* CdI2-type vanadium diiodide: GW (G₀W₀@r2SCAN) (remark: doubtful: the step to a band edge, which was taken from another method's bands, may not hold here) calculated energy band gap 3.00 eV
* trigonal GaZnRbBr$_6$ in P312, no. 149, on the lattice of RbZnInBr6: hybrid DFT (HSE06) calculated energy band gap 3.60 eV
* TiMoS3Se in P3m1, +0.75% uniaxial strain along [11-20]: HSE06+D3(BJ) calculated energy band gap 0.00 eV
* hexagonal molybdenum phosphide (MoP) in P$\bar{6}$m2, no. 187, +0.5% biaxial strain in the (0001) plane: DFT (PBEsol) calculated energy band gap 0.00 eV [experimental value: unstrained MoP (P-6m2): band gap 0 eV (a metal, no gap)]
* trigonal beryllium selenide (BeSe) in P$\bar{3}$m1, no. 164: PBEsol+D3(BJ) calculated energy band gap 4.14 eV [experimental value: BeSe (F-43m): band gap 4.2 eV]
* hexagonal CuLuO$_2$ in P6$_3$/mmc, no. 194, -0.5% biaxial strain in the (10-10) plane: hybrid DFT (HSE06) calculated energy band gap 3.96 eV
* Ca3GaO in Pm-3m, +0.8% biaxial strain in the (001) plane: DFT (PBEsol) calculated energy band gap 0.00 eV
* Ba3In2O6 in I4/mmm, +1.5% shear strain between [110] and [001]: DFT (r2SCAN) calculated energy band gap 1.36 eV [experimental value: unstrained Ba3In2O6 (tetragonal, I4/mmm): band gap 2.8 eV (powder)]
* orthorhombic LiNaCs$_2$TeSe in I2$_1$2$_1$2$_1$, no. 24: r2SCAN+D3(BJ) calculated energy band gap 2.72 eV
* rhombohedral CuSiAsSe in R3m, no. 160, on the lattice of CuSiAsS: PBEsol+D3 calculated energy band gap 0.00 eV
* tetragonal SnSi$_5$ in I$\bar{4}$m2, no. 119: mBJ calculated energy band gap 0.89 eV
* cubic W$_4$VZr in F$\bar{4}$3m, no. 216, on the lattice of ZrNbW4: HISS calculated energy band gap 0.00 eV